(11-20)-oriented rhombohedral PbSnSb2 surface (R3m), 6.2 Å film by LDA => vacuum work function 4.48 eV
Ni2GeSi (Pmc21), (010) surface, 16.9 Å film by PBEsol => vacuum work function 4.44 eV
FeB4 (Pnnm), (010) surface, 7.9 Å film by PBEsol => vacuum work function 5.84 eV
(11-20)-oriented 2H-calcium digermanide surface, 6.0 Å film by PBE => vacuum work function 3.48 eV
silver subfluoride (Ag2F) (P-3m1), (10-10) facet, 7.6 Å film by PBEsol => vacuum work function 4.93 eV
MgLu, (11-20) slab, about 10 Å thick by PW91 => vacuum work function 2.63 eV
C (R-3m), sheet, 1 layer by HSE06 (remark: doubtful) => vacuum work function 4.29 eV; vs lab value: C (graphene monolayer, P63/mmc): work function = 4.4 eV (monolayer, UPS)
(11-20)-oriented trigonal InAuPdSn surface (P3m1), 8.4 Å film by r²SCAN => vacuum work function 4.40 eV
(010)-oriented orthorhombic Rh2Sn surface (Pnma), 6.3 Å film by r²SCAN => vacuum work function 4.60 eV
(111)-oriented 3C-silver surface, 12.0 Å film by PBEsol => vacuum work function 4.55 eV; vs lab value: work function = 4.6 eV (fcc, (111) face, 300 K, UPS secondary electron cutoff)
monoclinic FeNbSe4 (Cm), nanosheet, 5 layers by LDA (remark: doubtful) => vacuum work function 5.00 eV
TiCu2, (001) slab, about 9 Å thick (on the ordered crystal's own axes) by PBEsol => vacuum work function 4.62 eV
(111)-oriented cubic potassium surface (Im-3m), 10.5 Å film by PBE => vacuum work function 2.25 eV; vs lab value: K (bcc, Im-3m): work function = 2.3 eV (polycrystal, photoelectric)
TaMoO4 (Pm), sheet, 2 layers by rev-vdW-DF2 => vacuum work function 7.55 eV
Sn4Ge3 (C2/m), (001) surface, 6.2 Å film by r²SCAN => vacuum work function 4.17 eV
(010)-oriented orthorhombic RhWO2S2 surface (Cmmm), 8.0 Å film by PBE => vacuum work function 5.39 eV
(11-20)-oriented hexagonal ZrNbN2 surface (P-6m2), 7.7 Å film by r²SCAN+rVV10 => vacuum work function 4.03 eV
(010)-oriented orthorhombic HfFeSi surface (Pnma), 5.9 Å film by PBEsol (remark: doubtful) => vacuum work function 4.51 eV
(11-20)-oriented layered lithium cobalt oxide surface, 4.2 Å film by optB86b-vdW => vacuum work function 4.59 eV; vs lab value: LiCoO2 (R-3m): work function = 4.36 eV (p-type)
(111)-oriented L12 Au3Li surface, 4.6 Å film by PBEsol => vacuum work function 4.90 eV
(111)-oriented cubic nickel disilicide surface (Fm-3m), 6.3 Å film by LDA => vacuum work function 4.76 eV; vs lab value: NiSi2 (Fm-3m): work function = 5.03 eV
(11-20)-oriented alpha-nickel(II) sulfide surface (P6_3/mmc), 3.4 Å film by r²SCAN => vacuum work function 5.05 eV
(001)-oriented FeSi-type osmium monosilicide surface (P2_13), 11.9 Å film by r²SCAN => vacuum work function 4.90 eV
TaW, (100) slab, about 11 Å thick, with Al for the outermost W by rev-vdW-DF2 => vacuum work function 3.77 eV
CoPd (P-3m1), (10-10) surface, 4.5 Å film by r²SCAN => vacuum work function 4.96 eV
(010)-oriented orthorhombic IrPd2 surface (Cmmm), 5.8 Å film by PBE => vacuum work function 5.26 eV
(001)-oriented β-tin surface (I4_1/amd), 11.1 Å film by LDA => vacuum work function 4.36 eV; vs lab value: Sn (I41/amd): work function = 4.38 eV (average of many determinations)
(0001)-oriented hexagonal ReRu3 surface (P6_3/mmc), 8.7 Å film by RPBE => vacuum work function 4.48 eV
β-Nb2N (P-31m), (10-10) surface, 13.7 Å film by r²SCAN => vacuum work function 3.86 eV
TiNbO4 (I-4m2), (100) surface, 5.9 Å film by revPBE => vacuum work function 3.20 eV
Ta2Nb2Mo2C3 (C2/m), (001) surface, 7.0 Å film by PBE => vacuum work function 4.69 eV
Zr3Al, (0001) slab, about 10 Å thick, with Hf for the outermost Zr by r²SCAN => vacuum work function 4.25 eV